First-principles data

FePtPdNi (space group Pmmm) (-1% uniaxial strain along [001]) was studied in PBEsol, where its magnetic moment per atom equals 1.18 μ_B/atom.

W3VS5Se3 (space group #156) (+3% biaxial strain parallel to (0001), zero out-of-plane strain) was studied in PBEsol, where its magnetic moment per atom equals 0.06 μ_B/atom.

LaFe2Al10 (space group Cmcm) was studied in PBE, where its unit cell dimension a equals 9.015 Å, its b-axis length equals 10.22 Å and its c equals 9.075 Å.

GeSSe (space group #156) was studied in r2SCAN+rVV10, where its min. optical phonon freq. at Γ (imag. as negative) equals 20.86 cm⁻¹.

CV2 (space group P-3m1) (+0.75% biaxial strain in the (0001) plane) was studied in PBEsol, where its unit cell dimension a equals 2.881 Å, its c equals 4.463 Å, its mass density equals 5.895 g/cm3, its nearest-neighbor distance averaged over all atoms equals 2.010 Å, its minimum first-shell coordination distance d_min of C equals 2.010 Å and its maximum first-shell C–neighbour separation r_max equals 2.010 Å. Experimentally, unstrained CV2 (Mo2C type, P-3m1) has a density of 5.75 g/cm³ (x-ray). Experimentally, unstrained CV2 (Mo2C type, pseudohexagonal, P-3m1) has a = 2.906, c = 4.597 Å.

Within PBE, Al4As3Sb (space group Pmm2) (-1.6% biaxial strain in the (100) plane) is found to have a maximum first-shell Sb–neighbour separation r_max of 2.634 Å and a (100) out-of-plane strain of 1.002 %.

YInAlN3 (space group #156) was studied in PET-OMat-S (machine-learned potential), where its min. optical phonon freq. at Γ (imag. as negative) equals 103.5 cm⁻¹.

Within AM05+SOC, α-SnO (space group #129) ((001) plane strained biaxially by +2.4%) is found to have a calculated energy band gap of 0.34 eV. Measurements on unstrained SnO (P4/nmm) find a band gap of 0.7 eV (indirect, approximate).

Within LDA, CaCdSn (space group P-62m) is found to have a volume of 24.6 Å³ per atom.

Co2Ni3Si10 (space group #166) was studied in PET-OMat-S (machine-learned potential) (remark: without LO-TO splitting), where its maximum zone-center phonon frequency (no LO-TO splitting) equals 395 cm⁻¹.

lonsdaleite Si (+3.6% biaxial strain parallel to (0001), zero out-of-plane strain) was studied in GW (G₀W₀@LDA), where its calculated energy band gap equals 0.97 eV. Experiment gives unstrained Si (4-layer polytype, P63/mmc) a band gap of 1.2 eV (optical transmission).

Within PBE+D3(BJ), VPtS4 (space group #12) is found to have a ΔHf of -0.61 eV atom⁻¹.

HfTa2C3 (space group P-3m1) (-3.6% biaxial strain in the (0001) plane) was studied in LDA (VWN), where its electronic density of states near the Fermi level (within about 0.2 eV) equals 0.285 states/eV per atom.

Pb2TiSnO6 (space group Pmm2) was studied in mBJ, where its calculated energy band gap equals 2.83 eV.

Al3As2Sb (space group P3m1) was studied in PBE, where its mass density equals 3.796 g/cm3, its nearest-neighbor distance averaged over all atoms equals 2.515 Å, its unit cell dimension a equals 4.171 Å, its c equals 10.23 Å and its mean bond length between the Al site and its 4 nearest neighbours equals 2.558 Å.

Within PBEsol, ordered Ni2Ge0.5Si0.5 (space group #166) is found to have a calculated energy band gap of 0.00 eV.